When CuCNS in P63mc (-4.5% uniaxial strain along [11-20]) is calculated with mBEEF, the computed band gap is 2.46 eV. When unstrained CuCNS (P63mc) is measured, the band gap is 3.6 eV. We ran HSE06 on rhombohedral Hf1 O3 Zn1 in R-3c and found that its computed band gap is 5.25 eV.